Simulation summary

## Co3 Ni1 Si8 (C2/m), -2.4% [001] uniaxial strain
r2SCAN+rVV10 results
D(E) averaged from about 0.4 eV below to about 0.4 eV above EF: 0.245 states/eV per atom
strain energy: 5.142 meV/atom
longitudinal stress in uniaxial tension (+) or compression (−): -5.638 GPa

## Al3 Cu1 Ni1 Ru3 (Amm2)
PBEsol results
D(E) averaged from about 0.2 eV below to about 0.2 eV above EF: 0.942 states/eV per atom

## Al2 Ba1 O6 Sn1 (R32)
PBEsol results
remark: doubtful: the gap is so narrow that the bands may be inverted
hole effective mass (harmonic mean over directions): 1.112 m₀

## S3 Si1 Zn1, 2D form
LDA results
remark: doubtful
electron work function: 5.29 eV

## Al4 Cu1 Ir1 (P4/mmm)
PET-OMat-S (machine-learned potential) results
VRH shear modulus G: 47.48 GPa
VRH-averaged elastic modulus E: 125.2 GPa
elastic constant C11: 192.5 GPa
elastic constant C12: 33.68 GPa
elastic constant C13: 94.95 GPa
elastic constant C33: 239.9 GPa

## rh-In2O3
PBEsol results
remark: doubtful
average ε∞: 5.137
experiment: In2O3 (Ia-3): electronic permittivity = 3.95

## Hf1 N4 Ti1 Zr2 (Pmm2), under uniaxial strain of +2% in the [100] direction, other dimensions fixed
PBE results
D(E) averaged from about 0.2 eV below to about 0.2 eV above EF: 0.294 states/eV per atom
strain energy: 6.408 meV/atom
longitudinal stress in uniaxial tension (+) or compression (−): 9.003 GPa

## Bi1 Ga1 O4 (P3121), +3% isotropic strain within the (0001) plane
PBE results
unit-cell parameter a: 5.458 Å
c-axis length: 12.37 Å
calculated density: 5.350 g cm⁻³
average nearest-neighbor distance: 1.893 Å
d_min(Bi–first shell): 2.026 Å
longest Bi–neighbour distance in the first coordination sphere: 2.039 Å

## As1 Mg1 O6 V1 (Cm), external pressure of 4.5 GPa
r²SCAN results
longest As–neighbour distance in the first coordination sphere: 1.931 Å
relative volume change: -15.27 %

## Pr2CuO4 (I4/mmm)
r²SCAN results
remark: doubtful
volume: 14.0 Å³/atom
experiment: volume = 13.69 Å³/atom (diffraction)

## Ti4Pt3RuSi8 (Pm)
r²SCAN results
D(E) averaged from about 0.4 eV below to about 0.4 eV above EF: 0.543 states/eV per atom

## BaZrO3 (I4/mcm)
PBEsol results
computed band-gap energy: 3.22 eV
experiment: BaZrO3 (cubic perovskite, Pm-3m): band gap = 4.74 eV (UV-visible transmittance)

## I1 La1 O1 (P4/nmm)
PBEsol results
calculated density: 6.007 g cm⁻³
average nearest-neighbor distance: 2.732 Å
unit-cell parameter a: 4.116 Å
c-axis length: 9.196 Å
average of the 13 shortest interatomic distances from the I site: 3.780 Å
experiment: a = 4.144, c = 9.126 Å

## LaLuO3 (P3m1), +0.5% biaxial strain in the (0001) plane
MACE-MPA-0 (machine-learned potential) results
volume: 14.6 Å³/atom

## S3 Se1 Zn4 (Pm)
PET-MAD-S 1.6 (machine-learned potential) results
volume: 20.4 Å³/atom

## MgTi11Si8 (P4/m)
LDA results
computed band-gap energy: 0.00 eV